When A15 V3Sn in Pm-3n, no. 223 is calculated with DFT-PBE, the volume is 15.3 Å³/atom. Measurements on it find a volume of 14.99 Å³/atom (diffraction).
When ErCo2B2 in C2/c, no. 15 is calculated with DFT-PBE, the volume is 11.7 Å³/atom.